First-principles data

orthorhombic MnP [Cmcm] by r²SCAN → cell volume per atom 11 Å3/atom [measured: MnP (Pnma): volume 12.34 Å³/atom (diffraction)]
Be4SeO7 [F-43m] by PBEsol → polycrystalline longitudinal sound velocity 9.754 km s⁻¹, transverse acoustic velocity vT in polycrystalline form 5.714 km s⁻¹, ΘD (elastic) 923.5 K
trigonal Ga2In2STe3 [P3m1] by r2SCAN+D4 (remark: doubtful: it includes the strain energy of another functional's geometry) → heat of formation -0.5 eV atom⁻¹
orthorhombic ScGdO3, +2% uniaxial strain along [100] by TASK → highest spin moment of any atom 6.752 μ_B
Sc3AgGa2 [P4/mmm] by PBEsol → density of states within about 0.2 eV of the Fermi energy 0.777 states/eV per atom
tetragonal Mo2Ta5 [I4/mmm] by PET-OMAD-S (machine-learned potential) → polycrystalline shear modulus in the Voigt-Reuss-Hill approximation 44.52 GPa, VRH Young's modulus 124.2 GPa, elastic constant C11 273.5 GPa, elastic constant C12 164.0 GPa, elastic constant C13 154.0 GPa, elastic constant C33 271.6 GPa
orthorhombic NiCo3Nb2Si4 [C222] by SevenNet-0 (machine-learned potential) → heat of formation -0.6 eV atom⁻¹
tetragonal Mg2RbCsAs2 [P4mm] by PBEsol → wavenumber of the lowest-lying optical phonon at the Brillouin zone centre (negative if imaginary) 62.53 1/cm
monoclinic RaTe2 [C2/c] by PBEsol → bulk modulus K 26 GPa
tetragonal RbCs3Se2 [P-4m2] by LDA → heat of formation -1.1 eV atom⁻¹
orthorhombic AlGaScN3 [Imm2], -2% biaxial strain in the (001) plane by HSE06 → theoretical smallest valence-to-conduction band gap at the same k-point 3.010 eV
orthorhombic Ir2Hf [Cmmm] by MACE-MPA-0 (machine-learned potential) → wavenumber of the lowest-lying optical phonon at the Brillouin zone centre (negative if imaginary) 68.73 1/cm
orthorhombic InLuOS [Cmme] by TASK → theoretical band gap 0.0 eV
triclinic Sc2AsPSe8 [P1] by r2SCAN+D3(BJ) (remark: doubtful) → mean clamped-ion dielectric constant 10.24, long-wavelength refractive index n∞ averaged over polarisation directions 3.199
trigonal ZnHg2CdS4 [P3m1] by CAM-B3LYP → theoretical band gap 3.8 eV
tetragonal GeSi7 [P-4m2], +4.5% biaxial strain in the (001) plane, other dimensions held by GFN1-xTB (tight binding) → ΔE vs. the undeformed cell 43.09 meV/atom, avg. in-plane stress (+ = tension) 5.843 GPa
rhombohedral BiAgLi2Br6 [R3], +1% biaxial strain in the (0001) plane by LDA → cell volume per atom 25 Å3/atom
CdPb3S4 [Pm-3m] by BLYP → heat of formation -0.5 eV atom⁻¹
antiperovskite HgMn3N by HSE06 (remark: not the ground state) → theoretical band gap 0.0 eV
TiWSi [P4/nmm] by HSE06 → heat of formation -0.4 eV atom⁻¹
Ba3Mg2Zn [P4/mmm] by optB86b-vdW → density of states within about 0.2 eV of the Fermi energy 0.871 states/eV per atom
orthorhombic TiWTa [Amm2] by PBEsol → wavenumber of the lowest-lying optical phonon at the Brillouin zone centre (negative if imaginary) 97.51 1/cm, λe-ph 0.703, electronic MFP λe (T = 300 K) 3.503 nm
monoclinic PbSnSr2Br8 [C2/m] by HSE06 → theoretical band gap 3.5 eV
3R-WS2 [R3m], +4.5% biaxial strain in the (0001) plane by HSE12s → theoretical band gap 0.6 eV [measured: unstrained WS2 (3R, R3m): optical gap 2.07 eV]